1. YAl₂ (space group Fd3̄m): PBEsol Poisson's ratio (Hill average) 0.199, longitudinal speed of sound in a polycrystal 6.513 km/s, transverse speed of sound in a polycrystal 3.994 km/s, elastic Debye temperature 484.9 K; vs expt.: Debye temperature = 289 K (MgCu2 type, from Bloch-Grüneisen fit to resistivity, Bloch-Grüneisen resistivity fit)
2. cristobalite-type BPO4 (space group I-4): GW (G₀W₀@PBE) calculated band gap 10.31 eV
3. ordered PbS₀.₄Se₀.₆ (space group C2/m): HSE06 calculated smallest direct gap 0.873 eV
4. Zn₃P₂ (space group Pn3̄m): PBE+rVV10L volume 18.4 Å³ per atom; vs expt.: Zn3P2 (P42/nmc): volume = 18.59 Å³/atom (diffraction)
5. MnSe (space group P6₃/mmc), at 4 gigapascals: PBEsol (remark: not the ground state) density of states within about 0.2 eV of the Fermi level 0.818 states/eV per atom, mean Fermi velocity 3.783 10⁵ m/s, spin polarisation near the Fermi level -14.73 %, largest spin moment on one atom 3.222 μB
6. Mo₂S₂TeSe (space group P3m1), uniaxially strained by +1% along [112̄0]: HSE06@PBE calculated smallest direct gap 1.440 eV
7. Ca₃PCl₃ (space group Pm3̄m), +2.4% shear, axes [110] and [001]: GW (G₀W₀@PBE) calculated smallest direct gap 3.363 eV
8. ordered Ge₀.₇₅Si₀.₂₅ (space group P4̄m2): GFN1-xTB (tight binding) lowest optical phonon at the zone centre (negative if imaginary) 70.06 cm⁻¹
9. RuCoSi₄ (space group R3̄m): PBE lattice constant a 3.748 Å, lattice constant c 20.65 Å, density 5.401 g/cm³, mean distance to the nearest neighbour 2.325 Å
10. Bi₂Te₃, sheet: revPBE electron affinity 4.47 eV
11. NbP (space group P6̄m2): PBEsol density of states within about 0.2 eV of the Fermi level 0.256 states/eV per atom, shear modulus (Hill average) 119.9 GPa, Young's modulus (Hill average) 299.7 GPa, elastic constant C11 279.3 GPa, elastic constant C12 120.6 GPa, elastic constant C13 157.3 GPa
12. MnPtNi₂ (space group Pmm2), (010) in-plane biaxial strain of -1.6%: SevenNet-0 (machine-learned potential) energy relative to the unstrained cell 3.819 meV/atom, mean in-plane stress, positive in tension -3.205 GPa